Simulation summary

tetragonal W<sub>2</sub>B [No. 140] by GGA-PBE -> volume 12 Å³/atom; vs experiment: volume = 12.26 Å³/atom (diffraction)